DFT results

1. hexagonal Sc$_{3}$AuGa$_{3}$Ge$_{2}$ in P$\bar{6}$2m, cell parameters taken from Sc$_{3}$NiGa$_{3}$Ge$_{2}$: MACE-MPA-0 (machine-learned potential) isotropic shear modulus μ (Hill approximation) 48.93 GPa, Young's modulus (Voigt–Reuss–Hill average) 131.8 GPa, elastic stiffness coefficient c$_{11}$ 190.2 GPa, elastic stiffness coefficient c$_{12}$ 124.7 GPa, elastic stiffness coefficient c$_{13}$ 113.8 GPa, elastic stiffness coefficient c$_{33}$ 210.6 GPa
2. hexagonal TiVAs in P$\bar{6}$2m: r2SCAN total magnetic moment per atom 0.43 μB per atom
3. orthorhombic Ca$_{2}$VO$_{4}$ in Pbam, spin-paired calculation: PBEsol atomic volume 11.6 Å^3/atom
4. orthorhombic CoNiCu$_{3}$ in Imm2, at 20 GPa: PBEsol maximum first-shell Co–neighbour separation r$_{max}$ 2.442 Å, relative change in volume ΔV/V$_{0}$ -8.247 %
5. monoclinic SrPbHgO$_{2}$Cl$_{2}$ in Cm: HSE06 calculated E$_{gap}$ 3.98 eV
6. Bi2AlS4I in C2/m: r2SCAN calculated smallest valence-to-conduction band gap at the same k-point 1.775 eV
7. SnI3Br in Pmn21: HSE06+D3(BJ) calculated smallest valence-to-conduction band gap at the same k-point 2.901 eV
8. Ruddlesden-Popper Sr$_{2}$SnO$_{4}$ in I4/mmm: HSE06 calculated smallest valence-to-conduction band gap at the same k-point 4.915 eV [experiment: Sr2SnO4 (Cmce): optical gap = 4.6 eV (roughly, at an unstated temperature, by optical absorption)]
9. Sr3SnSe in Pm-3m: r2SCAN atomic volume 39.0 Å^3/atom
10. trigonal GaAl$_{2}$As$_{3}$ in P3m1: PBEsol atomic volume 22.8 Å^3/atom
11. HgSb2SeSCl2 in Cm, -2% biaxial strain in the (100) plane: PBEsol atomic volume 26.2 Å^3/atom
12. orthorhombic FeRhPtAu$_{5}$ in Pmm2: PBEsol ΔE$_{f}$ 0.10 eV atom⁻¹
13. Al4IrNiLu2 in #38, (010) biaxial strain, ε = +3%: vdW-DF calculated E$_{gap}$ 0.00 eV
14. orthorhombic Cl in Pbca, at 6 GPa: r²SCAN+D3(BJ) effective mass of electrons 0.89 mₑ
15. trigonal MnSe in P$\bar{3}$m1: r²SCAN+rVV10 atomic volume 24.3 Å^3/atom [experiment: MnSe (P63mc): volume = 24.70 Å³/atom (diffraction)]
16. Hf4Pt3Pd in Pm: r2SCAN DOS within ~0.2 eV of E$_{F}$ 0.458 states/eV per atom, isotropic shear modulus μ (Hill approximation) 57.87 GPa, Young's modulus (Voigt–Reuss–Hill average) 157.0 GPa, Poisson's ratio (Voigt–Reuss–Hill average) 0.357, longitudinal wave velocity of the polycrystalline aggregate 4.069 km s⁻¹, S-wave velocity of the polycrystalline material 1.921 km s⁻¹